Band gap, by material and method

BiCuSCl2 (Cmcm): calculated: r²SCAN 0.79 eV; HSE 1.64 eV; GGA-PBEsol 0.59 eV; GW (G₀W₀@PBE) 1.21 eV; DFT-LDA 0.49 eV | experiment: 1.25 eV (optical gap, at an unstated temperature, by diffuse reflectance, on a polycrystalline sample); 1.44 eV (polycrystal, optical transmission)
Pu2C3-type Ce2C3: calculated: GGA-PBE 0.00 eV; r²SCAN 0.00 eV | experiment: 0 eV (Pu2C3 type, metallic, no gap)
CeNi2Ge2 (I4/mmm): calculated: PBEsol+SOC 0.00 eV; r²SCAN 0.00 eV; GGA-PBEsol 0.00 eV; GGA-PBE 0.00 eV; HSE 0.00 eV | experiment: 0 eV (a metal, no gap)
hexagonal Mn5Si3 (P63/mcm): calculated: WC 0.00 eV; r²SCAN 0.00 eV; GGA-PBE 0.00 eV; AM05 0.00 eV; GGA-PBEsol 0.00 eV | experiment: 0 eV (metallic, no gap)